DFT results

At the PET-MAD-S 1.6 (machine-learned potential) level, Tl2SnPbI6 [No. 123] shows an average volume per atom of 47.7 A^3/atom.
At the PBE+D3(BJ) level, CuO4I [I-42m] (on the lattice of AgO4I) (remark: doubtful) shows a near-Fermi-level density of states (DOS, window half-width ≈ 0.2 eV) of 0.224 states/eV per atom.
At the DFT (PBEsol) level, rock-salt TiN [Fm-3m] (-0.75% uniaxial strain along [111]) shows a lattice parameter a of 4.199 Å, a volumetric mass density of 5.551 g/cm³, a mean nearest-neighbour (NN) spacing of 2.100 Å, a minimum distance from Ti to its nearest neighbors of 2.100 Å, a longest center-to-vertex distance in the Ti coordination polyhedron of 2.100 Å and an average strain perpendicular to the loading direction of 0.199 %. Measurements on unstrained TiN (Fm-3m) find a = 4.244 Å. Measurements on unstrained TiN (cubic (fcc), Fm-3m) find a density of 5.4 g/cm³.
According to rigid-ion Morse (force field), ordered Ge0.25Si0.75O2 [No. 150] has an average volume per atom of 17.6 A^3/atom.
At the HSE06@PBE level, ZrSSe [No. 10] shows a theoretical lowest direct bandgap of 1.363 eV.
According to DFT (PBEsol), a sheet of VSnS4 (+2% uniaxial strain in its plane, at right angles to a shortest lattice vector, other dimensions held) has a near-Fermi-level density of states (DOS, window half-width ≈ 0.2 eV) of 0.437 states/eV per atom, a spin polarisation in the vicinity of the Fermi level of 50.65 %, a maximum local spin moment of 0.691 Bohr magnetons, a strain energy Es of 3.241 meV per atom and a 2D uniaxial stress σ (positive in tension) of 1.483 N/m.
At the GLLB-SC level, a 2D slab of GeS shows a theoretical E_gap of 2.96 eV.
At the DFT-LDA level, InNaO [No. 123] shows an elastic-constant Debye temperature TD of 368.8 K.
At the DFT (PBEsol) level, a 2D slab of BiSbSeTe2 (uniaxially strained in-plane by +4.5%, normal to a shortest lattice vector) shows an E_vac − E_CBM of 4.83 eV.
According to PET-OMat-S (machine-learned potential), ordered In0.5Al0.5Sb [No. 115] has an average volume per atom of 33.2 A^3/atom.
At the r2SCAN meta-GGA level, rocksalt CdS (+1.5% isotropic strain within the (001) plane) shows a lowest ω_opt(Γ) (< 0 if imaginary) of 106.5 cm^-1.
According to DFT (PBE), cubic perovskite YAlO3 [No. 221] (pressure: 10 GPa) has an average volume per atom of 9.8 A^3/atom. In experiments on YAlO3 (P63/mmc) at ambient pressure, the volume is 12.34 Å³/atom (diffraction).
According to PET-OMAD-S (machine-learned potential), ferroelectric NaNO2 ([010] axis strained uniaxially by +2%) has an average volume per atom of 13.5 A^3/atom. When unstrained NaNO2 (Imm2) is measured, the volume is 13.92 Å³/atom (diffraction).
At the r²SCAN+rVV10 level, Sb2SeTe2 [R3m] (-1.6% biaxial strain in the (0001) plane) shows a theoretical lowest direct bandgap of 0.278 eV. In experiments on unstrained Sb2SeTe2 (alloy, R-3m), the band gap is 0.42 eV (98 K, FTIR).
According to vdW-DF-C09, In4Ga2NSb5 [No. 156] has an average volume per atom of 29.9 A^3/atom.
At the GFN1-xTB (tight binding) level, ordered Si0.5Sn0.5 [No. 186] shows a G_VRH of 21.87 GPa, a Young's modulus (Voigt–Reuss–Hill average) of 58.85 GPa, an elastic tensor component C11 of 90.68 GPa, an elastic tensor component C12 of 51.54 GPa, an elastic tensor component C13 of 41.53 GPa and an elastic tensor component C33 of 123.9 GPa.
According to rigid-ion Morse (force field), ordered Mg0.75Zn0.25O [No. 123] (pressure: 10 GPa) has an average volume per atom of 8.9 A^3/atom.
According to DFT (PBEsol), face-centered cubic La has a bulk modulus B0 of 28 GPa. Experiment gives La (Fm-3m) a bulk modulus of 24.8 GPa (fcc).
According to MACE-MPA-0 (machine-learned potential), ordered PbZr0.5Ti0.5O3 [No. 25] (+0.5% isotropic strain within the (100) plane) (remark: doubtful: it relaxed to a cell whose proportions differ from the given one's by over 8%) has a strain energy Es of 0.254 meV per atom and a direction-averaged in-plane stress σip (positive for tension) of 0.544 GPa.
According to MACE-MPA-0 (machine-learned potential), HfNbGe2O8 [No. 82] has a ΔEf of -2.48 eV atom⁻¹.
At the PET-OMAD-S (machine-learned potential) level, stannite Cu2CdGeSe4 [No. 121] (-3.6% isotropic strain within the (001) plane) shows an average volume per atom of 22.0 A^3/atom.
At the PET-MAD-S 1.6 (machine-learned potential) level, ordered Si0.5Ge0.5 [No. 156] shows a G_VRH of 49.56 GPa, a Young's modulus (Voigt–Reuss–Hill average) of 123.0 GPa, an elastic tensor component C11 of 150.7 GPa, an elastic tensor component C12 of 51.79 GPa, an elastic tensor component C13 of 32.45 GPa and an elastic tensor component C33 of 178.8 GPa.
According to PET-OMat-S (machine-learned potential), AgAuCd2As2 [R3m] has an average volume per atom of 22.3 A^3/atom.
At the WC level, BiTaO4 [No. 88] (remark: doubtful: it includes the strain energy of another functional's geometry) shows a ΔEf of -2.29 eV atom⁻¹.
At the HSE06@PBE level, Ge2SiN4 [No. 74] (-3% isotropic strain within the (001) plane) shows a theoretical E_gap of 3.34 eV.
At the DFT (PBE) level, HfZrO4 [P-4m2] (+1.5% biaxial strain in the (001) plane, other dimensions held) shows a theoretical E_gap of 4.01 eV.
According to r2SCAN meta-GGA, hcp Cd has a near-Fermi-level density of states (DOS, window half-width ≈ 0.2 eV) of 0.240 states/eV per atom and a ⟨vF⟩ of 13.38 10⁵ m/s.
At the HSE06 hybrid DFT level, a 2D slab of ReNbS2Te2 (in-plane εxx = εyy = +2.4%) (remark: doubtful) shows an ionization energy of 4.66 eV.
At the revPBE level, YSc2AlN4 [I-4m2] (+1.5% biaxial strain in the (001) plane) shows a reciprocal of the direction-averaged inverse hole effective mass of 0.390 m_0.
According to DFT (PBEsol), K2PbHfO4 [No. 164] has a ΔEf of -1.57 eV atom⁻¹.
At the DFT (PBEsol) level, Ba3Al2Sn2 [Immm] shows an average volume per atom of 34.6 A^3/atom. As measured, Ba3Al2Sn2 (Immm) has a volume of 35.41 Å³/atom (diffraction).
According to r2SCAN meta-GGA, Ca2ZnBi2 [No. 72] has a near-Fermi-level density of states (DOS, window half-width ≈ 0.2 eV) of 0.064 states/eV per atom.